First-principles data

Task: estimate the rev-vdW-DF2 result for hexagonal Ba₂PdAuP₂ [P-6m2, hexagonal] (at 6 GPa).
Answer: min. optical phonon freq. at Γ (imag. as negative) 74.04 cm-1

Q: What does PBEsol give for tetragonal BeCdGe₂P₄ [I-4, tetragonal]?
A: The formation energy is -0.15 eV per atom.

Task: estimate the LDA result for GaIn4As5 [Cm].
Answer: mean atomic volume 26.5 Å3/atom

Task: estimate the PBEsol result for tetragonal FeMnNi [I4mm, tetragonal] (remark: doubtful; without LO-TO splitting).
Answer: highest phonon wavenumber at q = 0 (without LO–TO splitting) 283 cm-1

Q: What does HSE06 give for tetragonal SrGeN₂ [I-42d, tetragonal]?
A: The mean atomic volume is 14.3 Å3/atom.

Task: estimate the r2SCAN result for hexagonal CoMoN₂ [P6₃mc, hexagonal] (remark: doubtful).
Answer: elastic stiffness c44 33.49 GPa, Hill-averaged Poisson ratio 0.336, polycrystalline P-wave velocity 7.205 km/s, v_t (polycrystal) 3.582 km/s and Debye temperature derived from elastic moduli 550.3 K

Q: What does N12 give for D022 TaNi₃?
A: The formation energy is -0.36 eV per atom.

Q: What does PET-OMAD-S (machine-learned potential) give for hexagonal BaCdPb [P6₃/mmc, hexagonal] (remark: doubtful: it relaxed to a cell whose proportions differ from the given one's by over 8%)?
A: The elastic stiffness c44 is 20.82 GPa, the Hill-averaged Poisson ratio is 0.228, the polycrystalline P-wave velocity is 2.542 km/s, the v_t (polycrystal) is 1.509 km/s and the Debye temperature derived from elastic moduli is 154.5 K.

Task: estimate the PBEsol result for monoclinic TiTaSi₂ [P2/m, monoclinic].
Answer: formation energy -0.27 eV per atom

Task: estimate the PBEsol result for rhombohedral Ga₃BP₄ [R3m, rhombohedral] (-2% uniaxial strain along [0001]).
Answer: min. optical phonon freq. at Γ (imag. as negative) 65.42 cm-1

Q: What does r2SCAN give for cubic Nb [Fd-3m, cubic]?
A: The average DOS within approximately ±0.2 eV of the Fermi level is 0.964 states/eV per atom, the unscreened plasma energy averaged over polarisation directions is 4.000 eV and the product of resistivity and electron mean free path, averaged over directions is 12.91 10⁻¹⁶ Ω m².
As measured, Nb (Im-3m) has a plasma energy of 7.21 eV (from infrared Drude fit, optical) and a product of resistivity and mean free path of 3.72 10⁻¹⁶ Ω m² (the material constant of Mayadas et al.).

Q: What does LDA give for trigonal Ga₂NAs [P3m1, trigonal] (-0.5% biaxial strain in the (0001) plane)?
A: The mean atomic volume is 16.1 Å3/atom.

Q: What does AM05 give for hexagonal InCu [P6₃/mmc, hexagonal] (at 5 GPa)?
A: The mean atomic volume is 17.4 Å3/atom.

Task: estimate the HSE06 result for monoclinic Ca₂ZnHgAs₂ [Cm, monoclinic].
Answer: theoretical electronic band gap 0.99 eV

Q: What does r2SCAN give for Ge2Si [P3m1]?
A: The mean atomic volume is 21.8 Å3/atom.

Task: estimate the PBEsol result for orthorhombic Ir₂Rh [Immm, orthorhombic].
Answer: average DOS within approximately ±0.2 eV of the Fermi level 0.979 states/eV per atom, mean Fermi velocity ⟨v_F⟩ 5.476 10⁵ m/s, VRH shear modulus G 219.8 GPa, isotropic Young's modulus in the Voigt–Reuss–Hill (VRH) scheme 548.0 GPa, Hill-averaged Poisson ratio 0.246 and polycrystalline P-wave velocity 5.796 km/s